Computed values

| Compound | Symmetry | System | Functional | Remark | Result | experiment |
|---|---|---|---|---|---|---|
| MgZn3O4 | P-43m | at 8 GPa | AM05 | - | calculated lowest direct band-gap energy E_dir 1.551 eV | MgZn3O4 (alloy, P63mc): band gap = 3.83 eV (film, optical absorption) |
| Pb2GeO4 | P1 | on the lattice of SnPb2O4 | DSH+SOC | - | calculated band gap 3.01 eV | - |
| NbIr3 | Pm-3m | +2.25% biaxial strain in the (001) plane | r2SCAN | without LO-TO splitting | top zone-centre optical mode 163 1/cm | - |
| tetragonal Ti3RePd2 | P4/mmm | - | HISS | - | lowest ω_opt(Γ) (< 0 if imaginary) 60.43 1/cm | - |
| monoclinic ZrS3 | P21/m | ε_[010] = +3%, uniaxial | PET-OMat-S+D3(BJ) (machine-learned potential) | - | lowest ω_opt(Γ) (< 0 if imaginary) 74.92 1/cm | - |
| trigonal Sn7Ge4Si | P3m1 | - | r2SCAN | - | lowest ω_opt(Γ) (< 0 if imaginary) 28.57 1/cm | - |
| Sb4S5Te | C2/m | - | r2SCAN+SOC | - | heat of formation -0.18 eV atom⁻¹ | - |
| Ca2HgO3 | R-3m | - | mBEEF | doubtful: it includes the strain energy of another functional's geometry | heat of formation -2.35 eV atom⁻¹ | - |
| orthorhombic HfZrO4 | Pmn21 | ε_[100] = +3%, uniaxial | PBEsol | - | elastic strain energy 7.076 meV per atom; σ (uniaxial, tension positive) 7.500 GPa | - |
| orthorhombic VW2NbC4 | Cmmm | - | PBEsol | - | heat of formation -0.22 eV atom⁻¹ | - |
| tetragonal CaMg2NAs | P4/mmm | - | LDA | - | average volume per atom 16.3 Å³ per atom | - |
| monoclinic Zn4Mg2Se4TeS | Cm | - | PBEsol | - | elastic Debye temperature θD 251.2 K | - |
| rhombohedral Pt4Cd | R-3m | - | PET-OMAD-S (machine-learned potential) | - | B0 218 GPa | - |
| tetragonal MgZnBe2Se4 | I-4 | - | SG4 | - | calculated band gap 2.51 eV | - |
| orthorhombic TiSiO4 | Cmmm | - | LDA | without LO-TO splitting | top zone-centre optical mode 868 1/cm | - |
| orthorhombic Ta4ZrNbW2Co4 | Amm2 | ε_biax = +1.5% in the (001) plane | HSE06 | - | DOS near EF (about ±0.4 eV) 0.607 states/eV per atom; elastic strain energy 4.377 meV per atom; mean in-plane stress σ∥ (positive = tensile) 3.146 GPa | - |